| crystal | space group | system | theory | remark | volume [Å³ per atom] | experiment |
|---|---|---|---|---|---|---|
| Cu₂GeS₂Te | No. 44 | at 12 GPa | DFT-PBEsol | - | 18.1 | - |
| strontium nickel silver silicide (SrNiAgSi₂) | No. 22 | - | vdW-DF-cx | - | 18.2 | - |
| platinum trifluoride | No. 167 | - | BLYP | - | 14.7 | - |
| SiGe | No. 12 | - | DFT-PBEsol | - | 21.3 | - |
| Ba-Pd-Zn-In compound BaPdZn₂In | No. 44 | at 2 GPa | PET-MAD-S 1.6 (machine-learned potential) | - | 22.5 | - |
| Li₂SrGeS₂Se₂ | No. 5 | - | TM | doubtful: the cell isn't fully relaxed | 22.0 | - |
| HfPdNiAl | P63mc | - | MACE-MPA-0 (machine-learned potential) | - | 15.8 | - |
| magnesium zinc oxide (Mg₅ZnO₆) | No. 187 | at 2 GPa | DFT (LDA) | - | 10.7 | - |
| HgScAu2Si2 | P-6m2 | +3% biaxial strain in the (0001) plane | r2SCAN+SOC | - | 18.8 | - |
| Zn7SeS5Te | Cm | - | DFT (r2SCAN) | - | 21.1 | - |
| Sc2Ag3 | I4/mmm | at 5 GPa | hybrid DFT (HSE06) | - | 18.5 | - |
| Hf-Ag-Ga compound Hf₂AgGa | No. 225 | - | r2SCAN+rVV10 | - | 18.5 | - |
| hafnium tantalum vanadium carbide (HfTa₂VC₃) | No. 160 | - | BEEF-vdW | - | 12.2 | - |
| gallium aluminum antimonide (Ga₃AlSb₄) | No. 115 | - | optB88-vdW | - | 30.0 | - |
| löllingite (iron diarsenide) | - | at 2 GPa | DFT (LDA) | - | 14.2 | FeAs2 (Pnnm) at ambient pressure: volume 15.24 Å³/atom (diffraction) |
| GaTlPAs | No. 160 | - | DFT-PBEsol | - | 24.9 | - |
| ZnY3C | Pm-3m | - | DFT (r2SCAN) | - | 23.3 | - |
| Pb₂Ba₂P₂O | No. 139 | - | MACE-MPA-0 (machine-learned potential) | - | 28.4 | - |
| Ga₄AgCuAs₂Te₄ | No. 21 | - | hybrid DFT (HSE06) | - | 27.0 | - |
| Hf2Si | I4/mcm | - | rev-vdW-DF2 | - | 18.6 | - |
| Ti4Cr | I4/m | - | r2SCAN+rVV10 | - | 15.8 | - |
| Al2B | P-3m1 | - | DFT (r2SCAN) | - | 12.6 | - |
| Ga₂In₂AsP₂Sb | No. 3 | at 2 GPa | SevenNet-l3i5 (machine-learned potential) | - | 25.6 | - |
| lithium yttrium sulfide (LiYS₂) | No. 166 | - | DFT (r2SCAN) | - | 20.3 | - |